compound & space group & system & expt. & functional & remark & result \\
\hline
Ti$_{3}$Na$_{2}$O$_{7}$ & #11 & - & - & rVV10 & without LO-TO splitting & highest-frequency Γ mode without LO–TO splitting 871 cm^-1 \\
chalcopyrite AlAgSe$_{2}$ & #122 & using the r²SCAN-relaxed structure & band gap = 2.7 eV (powder, diffuse reflectance) & HISS & - & calculated minimum vertical gap between the valence and conduction bands 2.79 eV \\
TiBr2 & P-3m1 & - & a = 3.629, c = 6.492 Å (CdI2 type) & HSEsol & - & a-axis lattice constant 3.806 Å; unit cell dimension c 6.578 Å \\
orthorhombic I & - & - & volume = 42.63 Å³/atom (diffraction) & PBE & it relaxed far from the starting structure & volume per atom 51.8 Å³ per atom \\
GaN & - & - & volume = 11.52 Å³/atom (diffraction) & PBEsol, at 300 K with vibrations, on the crystal relaxed again in that & - & volume per atom 11.5 Å³ per atom \\
CaO & - & - & highest zone-centre phonon = 295 cm⁻¹ (infrared dielectric response) & LDA & without LO-TO splitting & highest-frequency Γ mode without LO–TO splitting 291 cm^-1 \\
demicheleite-(I) (BiSI) & Pnma & - & a = 8.46, b = 4.14, c = 10.15 Å (diffraction, on the paper's own axes) & r²SCAN & - & a-axis lattice constant 8.787 Å; cell parameter along the b axis 4.198 Å; unit cell dimension c 10.654 Å \\
zinc-blende CuI & - & - & formation enthalpy = -67.8 kJ/mol (298.15 K) & r²SCAN & - & ΔE$_{f}$ -0.20 eV atom⁻¹ \\
Cu$_{4}$KAsS$_{4}$ & #4 & - & - & r2SCAN+rVV10 & - & ΔE$_{f}$ -0.47 eV atom⁻¹ \\
cubic Laves phase Ir$_{2}$Gd & - & - & a = 7.55 Å (C15 Cu2Mg type) & r2SCAN+D4 & - & a-axis lattice constant 7.543 Å \\
cubic ZrCaO$_{3}$ & #221 & - & volume = 12.99 Å³/atom (diffraction) & PBEsol & - & volume per atom 13.8 Å³ per atom \\
rock-salt RbCl & #225 & - & volume = 35.60 Å³/atom (diffraction) & r²SCAN & - & volume per atom 36.2 Å³ per atom \\
Hg$_{2}$Pt & #123 & - & Debye temperature = 167 K (tetragonal, from recoil-free fraction, two-phase HgPt + Hg2Pt sample, 199Hg Mössbauer spectroscopy) & rev-vdW-DF2 & - & longitudinal wave velocity v$_{l}$ 2.99 km/s; S-wave velocity V$_{S}$ 1.36 km/s; Debye temperature 158 K \\
SmNbO4 & C2/c & - & - & BLYP & - & ΔE$_{f}$ -3.30 eV atom⁻¹ \\
Nb$_{4}$Ba$_{5}$O$_{15}$ & #164 & using the r²SCAN-relaxed structure & band gap = 3.85 eV (layered perovskite) & QSGW & - & calculated band gap 5.44 eV \\
Li$_{2}$GeO$_{3}$ & #36 & - & static permittivity = 9.5 (single crystal, SAW substrate) & revPBE+D3 & - & low-frequency dielectric constant 6.6 \\
LuSi & Cmcm & - & a = 4.15, c = 3.75 Å (on the paper's own axes) & optB88-vdW & - & a-axis lattice constant 4.149 Å; cell parameter along the b axis 10.261 Å; unit cell dimension c 3.759 Å \\
Heusler InTiPd$_{2}$ & - & - & a = 6.365 Å & revPBE+D3 & - & a-axis lattice constant 6.332 Å \\
brunogeierite (Fe$_{2}$GeO$_{4}$) & - & - & - & HSE06+D3 & D3 may have made this false; in its own antiferromagnetic order & magnetization M 0.00 μ_B/atom \\
bismuthinite (Bi$_{2}$S$_{3}$) & - & - & formation enthalpy = -143.1 kJ/mol (orthorhombic, 298 K) & LDA & - & ΔE$_{f}$ -0.41 eV atom⁻¹ \\
α-Pt$_{2}$Si & - & - & a = 3.933, c = 5.91 Å (α, ZrH2 type, at 34 at.% Si) & LAK & - & a-axis lattice constant 3.982 Å; unit cell dimension c 6.001 Å \\
Cs3Cu2I5 & Pnma & - & volume = 42.61 Å³/atom (diffraction) & BLYP & it relaxed far from the starting structure & volume per atom 52.0 Å³ per atom \\
B2 GaRh & - & - & formation enthalpy = -146.4 kJ/mol (powder, high-temperature direct synthesis calorimetry) & revPBE & - & ΔE$_{f}$ -0.65 eV atom⁻¹ \\
Heusler TiCo$_{2}$Si & - & - & a = 5.743 Å & AM05 & - & a-axis lattice constant 5.672 Å \\
orthorhombic CsPbBr3 & Pnma & - & a = 8.261 Å (powder XRD, on the paper's own axes) & PBE & - & a-axis lattice constant 8.528 Å; cell parameter along the b axis 11.889 Å; unit cell dimension c 8.269 Å \\
sylvanite AuAgTe$_{4}$ & - & - & bulk modulus = 41.1 GPa (low-pressure monoclinic P2/c, single crystal, 300 K, high-pressure XRD) & SCAN & - & B$_{0}$ 30 GPa \\
WAl4 & Cm & - & - & vdW-DF2 & - & a-axis lattice constant 5.349 Å; cell parameter along the b axis 18.118 Å; unit cell dimension c 5.321 Å; ∠(a, c) 100.31 degrees \\
CoSb2O6 & P42/mnm & - & a = 4.649, c = 9.276 Å (diffraction) & PBE+D3 & D3 may have made this false & a-axis lattice constant 4.695 Å; unit cell dimension c 9.489 Å \\
CdHgSBr & #65 & - & - & AM05 & - & a-axis lattice constant 9.622 Å; cell parameter along the b axis 17.074 Å; unit cell dimension c 5.378 Å \\
scheelite HfGeO$_{4}$ & - & - & - & HSEsol & - & G (polycrystalline average) 111 GPa; effective isotropic Young modulus Y 290 GPa; isotropic Poisson ratio ν 0.310; elastic tensor component C$_{11}$ 465 GPa; elastic tensor component C$_{12}$ 194 GPa; elastic tensor component C$_{13}$ 153 GPa \\
c-Zr3N4 & I-43d & on the r2SCAN structure & band gap = 1.6 eV (cubic Th3P4 type, direct; spectroscopy combined with theory, soft X-ray spectroscopy) & PBE0 & - & calculated minimum vertical gap between the valence and conduction bands 2.26 eV \\
Tl & #194 & - & shear modulus = 2.8 GPa (hexagonal), Young's modulus = 7.85 GPa (hcp), Poisson's ratio = 0.46 (hcp), C11 = 41.9 GPa (hexagonal, single crystal, 298 K), C12 = 36.6 GPa (α-Tl, hcp), C13 = 29 GPa (hexagonal, single crystal, 298 K, adiabatic) & PBE & - & G (polycrystalline average) 6.16 GPa; effective isotropic Young modulus Y 17.2 GPa; isotropic Poisson ratio ν 0.394; elastic tensor component C$_{11}$ 32.1 GPa; elastic tensor component C$_{12}$ 24.5 GPa; elastic tensor component C$_{13}$ 21.4 GPa \\